Task: estimate the DFT (LDA) result for CuNiRhHf (Pmmm) (-1.6% biaxial strain in the (001) plane).
Answer: volume 13 Å³/atom

Task: estimate the PET-OMat-S (machine-learned potential) result for WMo3N4 (P-6m2) (-0.8% uniaxial strain along [11-20]).
Answer: volume 10 Å³/atom

Task: estimate the DFT-r2SCAN result for CdBa3N2O (P4/mmm).
Answer: volume 23 Å³/atom

Task: estimate the AM05 result for Al4Ta2Sc (I4/mmm).
Answer: volume 17 Å³/atom

Task: estimate the MACE-MPA-0 (machine-learned potential) result for CdPb6Se7 (I4/mmm) (+0.5% biaxial strain in the (110) plane).
Answer: volume 30 Å³/atom

Task: estimate the BLYP result for AlBN2 (P-4m2) (+0.75% biaxial strain in the (110) plane).
Answer: volume 8 Å³/atom

Q: What does DFT (LDA) give for Al2Ga2As3Sb (C2)?
A: The volume is 24 Å³/atom.

Task: estimate the HISS result for L12 TiPd3 (Pm-3m) (-0.75% biaxial strain in the (111) plane).
Answer: volume 14 Å³/atom
As measured, unstrained TiPd3 (Pm-3m) has a volume of 13.94 Å³/atom (diffraction).

Q: What does DFT-r2SCAN give for SnCu2BeSe3S (P1)?
A: The volume is 21 Å³/atom.

Task: estimate the MACE-MPA-0 (machine-learned potential) result for Al5N2SbP2 (Cm).
Answer: volume 17 Å³/atom

Task: estimate the DFT-r2SCAN result for Ga2MgSe4 (P-42m).
Answer: volume 25 Å³/atom

Task: estimate the mBEEF result for SnCd2SiP4 (I-4).
Answer: volume 23 Å³/atom